hexagonal close-packed Ru, at a pressure of 4 GPa | DFT (PBEsol) (remark: without LO-TO splitting) | top optical phonon: 275 cm⁻¹
tetragonal K2TaNbO6 in No. 99, ε_biax = -0.8% in the (001) plane | DFT (PBE) | volume: 13 Å³ per atom
monoclinic Li4GeSiTe6 in No. 8 | PET-OMat-S (machine-learned potential) | lowest optical phonon at the zone centre (negative if imaginary): 31.68 cm⁻¹
BeZn3O4 in I-42m | DFT (PBEsol) | energy of formation: -1.8 eV per atom
CeO in R3m | DFT (PBE) (remark: not the ground state) | computed band gap: 0.0 eV
monoclinic MgZnO2 in No. 8, ε_biax = +2% in the (100) plane | DFT (PBEsol) | hole mass (harmonic mean over directions): 0.944 m_e | energy relative to the unstrained cell: 5.249 meV/atom | mean in-plane stress, positive in tension: 3.406 GPa
In2GaAlSb4 in Pmm2 | DFT (PBE) | computed band gap: 0.0 eV
SrHfRu6Si4 in P6/mmm | SevenNet-0 (machine-learned potential) | lowest optical phonon at the zone centre (negative if imaginary): -117.6 cm⁻¹
AsSbS3, nanosheet | PW91 | computed band gap: 0.9 eV
monoclinic MoReS4 in No. 6, ε_biax = +3% in the (001) plane | DFT-LDA (remark: doubtful: the average over energy may be far from the value at the Fermi level itself, and can even change the other way) | density of states within about 0.2 eV of the Fermi level: 0.548 states/eV per atom
tetragonal SrPbTi2O6 in No. 123, ε_biax = -3% in the (001) plane | DFT-LDA (remark: doubtful) | mean electron mass: 0.60 electron masses
trigonal RbAgGeF6 in No. 156, fixed RbKGeF6 cell | HSE06@PBE | computed band gap: 5.0 eV
Hf2Fe2In in P4/mbm | DFT (PBE) | energy of formation: -0.2 eV per atom
monoclinic AgCuAl2 in No. 8 | DFT (PBE) | volume: 15 Å³ per atom
hexagonal WSiC2 in No. 186, ε_biax = +3% in the (0001) plane | DFT-LDA | density of states within about 0.2 eV of the Fermi level: 0.487 states/eV per atom
HfTi2SiO8 in Pmmm | SevenNet-l3i5 (machine-learned potential) | bulk modulus: 227 GPa
orthorhombic KYOS in No. 25 | SevenNet-0+D3(BJ) (machine-learned potential) | energy of formation: -2.2 eV per atom
BiSbS3 in C2, +2.4% biaxial strain in the (100) plane | DFT (PBE) | volume: 30 Å³ per atom
orthorhombic BaSrTi2O6 in No. 65, fixed BaSrHf2O6 cell | HSE06 hybrid DFT | computed band gap: 2.8 eV [lab value: Ba0.5Sr0.5TiO3 (alloy, Pm-3m): optical gap 3.05 eV (film, spin-coated at 5500 rpm on Si(100), annealed 850 C, reflectance Tauc plot)]
cubic EuTiO3 in No. 221, ε_[110] = +2%, uniaxial | CHGNet 0.3.0 (machine-learned potential) | volume: 12 Å³ per atom [lab value: unstrained EuTiO3 (Pm-3m): volume 11.91 Å³/atom (diffraction)]
GaAlAsP in Pm | GLLB-SC | mean electron mass: 0.32 electron masses
rhombohedral CdFeOS in No. 160, ε_[0001] = -1.5%, uniaxial | DFT (PBEsol) | mean transverse strain: 0.758 %
orthorhombic RuNbO4 in No. 65 | MACE-MPA-0 (machine-learned potential) | volume: 12 Å³ per atom
wurtzite ZnS in P63mc, -2.4% biaxial strain in the (0001) plane | GW (G0W0@PBE) | computed band gap: 3.4 eV [lab value: unstrained ZnS (2H, P63mc): band gap 3.91 eV (2 K, gap at Gamma)]
Li3SbNi2O6 in C2/c, +1.5% biaxial strain in the (100) plane | DFT (PBE) | lattice constant a: 9.899 Å | lattice constant b: 9.215 Å | lattice constant c: 5.343 Å | density: 4.890 g/cm³ | mean distance to the nearest neighbour: 2.018 Å | shortest distance from Li to its first shell of neighbours: 1.994 Å
trigonal TiS2 in No. 164 | PBE+D3(BJ) (remark: without LO-TO splitting) | top optical phonon: 384 cm⁻¹
trigonal Pt2TlS3 in No. 164, ε_biax = +1.5% in the (0001) plane | HSE06@PBE | computed smallest direct gap: 1.586 eV
cubic NaLaSn2O6 in No. 225 | DFT (PBE) | lowest optical phonon at the zone centre (negative if imaginary): -239.4 cm⁻¹
tetragonal Na2TiMoO6 in No. 123 | r2SCAN meta-GGA | energy of formation: -2.5 eV per atom
hexagonal RbMg3MnF9 in No. 188 | r2SCAN meta-GGA | net moment: 0.4 μB per atom
rhombohedral Si2C3 in No. 160, at a pressure of 3 GPa | GFN1-xTB (tight binding) (remark: doubtful: it relaxed to a cell whose proportions differ from the given one's by over 8%) | volume: 10 Å³ per atom
Ta3N5 in Cmcm | DFT (PBE) | lattice constant a: 3.906 Å | lattice constant b: 10.31 Å | lattice constant c: 10.35 Å | density: 9.769 g/cm³ | mean distance to the nearest neighbour: 2.008 Å | shortest distance from N to its first shell of neighbours: 1.961 Å [lab value: a = 3.893, b = 10.264, c = 10.264 Å (diffraction, on the paper's own axes), density 9.85 g/cm³]